Calculated properties

When tetragonal Ba₂NbSnO₆ (#123) ((110) plane strained biaxially by +1.6%, remaining dimensions unchanged) is calculated with revTPSS, the density of states within about 0.2 eV of the Fermi level is 0.108 states/eV per atom. When a 2D form of ZrS₂ (-1.5% uniaxial strain along the shortest lattice vector) is calculated with DFT (PBE) (remark: without LO-TO splitting), the highest zone-center phonon frequency is 338 cm⁻¹. When SrSnSe3 (P63mc) is calculated with DFT (PBE), the volume is 30 Å³ per atom. When wurtzite ZnO (#186) (+2% uniaxial deformation along [112̄0]) is calculated with DFT (PBE), the lattice constant a is 3.282 Å, the lattice constant c is 5.277 Å, the density is 5.414 g/cm³, the mean distance to the nearest neighbour is 2.007 Å, the shortest distance from Zn to its first shell of neighbours is 2.007 Å and the longest distance from Zn to its first shell of neighbours is 2.015 Å. In the lab, unstrained ZnO (wurtzite, P63mc) shows a = 3.249, c = 5.207 Å (300 K). In the lab, unstrained ZnO (zincite, P63mc) shows a density of 5.6 g/cm³. We ran DFT (PBEsol) on orthorhombic CoNiCu₂ (#44) (+1.5% uniaxial deformation along [001]) and found that its volume is 11 Å³ per atom. When trigonal Al₂Cu (#164) (biaxial ε∥ = -2%, (0001) plane) is calculated with r2SCAN meta-GGA (remark: without LO-TO splitting), the highest zone-center phonon frequency is 359 cm⁻¹. When Hg4TeSe2S (P-42m) is calculated with Stillinger-Weber (force field) (remark: without LO-TO splitting), the highest zone-center phonon frequency is 325 cm⁻¹. When tetragonal Ga₂NSb (#115) is calculated with PET-OMat-S (machine-learned potential), the volume is 19 Å³ per atom. We ran MACE-MPA-0 (machine-learned potential) on Ag2MnSnS4 (I-42m) and found that its formation energy is -0.4 eV per atom. We ran PBE0@PBE on monoclinic ordered Sn₀.₄Si₀.₆ (#8) (biaxial ε∥ = -1%, (001) plane) (remark: doubtful: the step to a band edge, which was taken from another method's bands, may not hold here) and found that its computed smallest direct gap is 1.530 eV. We ran rev-vdW-DF2 on rhombohedral NiAl₆ (#166) and found that its density of states within about 0.2 eV of the Fermi level is 0.397 states/eV per atom. We ran DFT (PBEsol) on orthorhombic TaNb₂CN₂ (#71) (biaxial ε∥ = +3%, (001) plane) and found that its longest distance from Ta to its first shell of neighbours is 2.265 Å and its strain normal to the (001) plane is -2.208 %. When rhombohedral ordered Mg₀.₅Zn₀.₅Ga₀.₅Al₁.₅O₄ (#160) (biaxial ε∥ = +1.6%, (0001) plane) is calculated with DFT (PBEsol), the lattice constant a is 5.845 Å, the lattice constant c is 14.13 Å, the density is 4.389 g/cm³, the mean distance to the nearest neighbour is 1.944 Å, the shortest distance from O to its first shell of neighbours is 1.927 Å and the longest distance from O to its first shell of neighbours is 1.998 Å. We ran DFT (PBEsol) on orthorhombic CeLaZn₄ (#44) (biaxial ε∥ = +0.75%, (001) plane) (remark: doubtful) and found that its density of states within about 0.2 eV of the Fermi level is 1.540 states/eV per atom and its spin polarisation near the Fermi level is 33.34 %. We ran PBE+U on orthorhombic Sr₂Lu₂Mn₄O₁₁ (#65) and found that its formation energy is -2.8 eV per atom. We ran DFT (PBEsol) on orthorhombic TaNbO₅ (#38) (remark: doubtful: the cells may differ in a second way, such as a distortion that only some of them made, so their differences needn't come from the stated change) and found that its energy relative to the P2/m order is -1.057 meV/atom. We ran B3LYP on tetragonal Sr₂TiSnO₆ (#123) (P = 9 GPa) and found that its computed band gap is 4.9 eV. We ran PET-MAD-S 1.6 (machine-learned potential) on hexagonal Ti₃AlGe₂ (#194) and found that its volume is 18 Å³ per atom. When monoclinic SnWO₅ (#6) (biaxial ε∥ = -0.5%, (001) plane) is calculated with DFT (PBE) (remark: doubtful), the hole mass (harmonic mean over directions) is 2.171 m_e. We ran PW91 on hexagonal La2O3 (P-3m1) and found that its volume is 17 Å³ per atom. In experiments on La2O3 (Ia-3), the volume is 18.62 Å³/atom (diffraction). When tetragonal Cd₃SnS₂Te₂ (#123) is calculated with r2SCAN meta-GGA, the volume is 25 Å³ per atom. We ran DFT (PBEsol) on orthorhombic Co₃Pt₃Ni₂ (#25) and found that its volume is 12 Å³ per atom. We ran PBE+U on orthorhombic Eu₃Pd₄Ag₂Sb₅ (#59) and found that its formation energy is -0.7 eV per atom. We ran r2SCAN meta-GGA on rhombohedral Cs₆OBr₄ (#167) and found that its volume is 44 Å³ per atom. We ran PET-OMat-S (machine-learned potential) on ZrTi2N3 (P-3m1) and found that its volume is 10 Å³ per atom. When YInGa2O6 (R3) (+3% biaxial strain in the (10-10) plane, other dimensions held) is calculated with HSE06@PBE, the computed band gap is 3.2 eV. We ran DFT (PBE) on tetragonal Cu₃Al (#123) (-4.5% uniaxial deformation along [001]) and found that its computed band gap is 0.0 eV. When monoclinic YGa₂N₃ (#15) is calculated with DFT (PBEsol), the volume is 11 Å³ per atom. We ran DFT (PBEsol) on Si5C3 (R3m) (at 2 GPa) and found that its lattice constant a is 2.714 Å, its lattice constant c is 42.43 Å, its density is 3.247 g/cm³ and its mean distance to the nearest neighbour is 1.880 Å. We ran PET-OMat-S (machine-learned potential) on hexagonal Y₂Ni₁₂As₇ (#174) and found that its volume is 14 Å³ per atom. We ran B3PW91 on rock-salt KCl (#225) and found that its computed smallest direct gap is 7.038 eV. As measured, it has a band gap of 8.5 eV. We ran optB88-vdW on tetragonal SnS₂ (#122) (remark: doubtful: it relaxed to a cell whose proportions differ from the given one's by over 8%) and found that its volume is 28 Å³ per atom.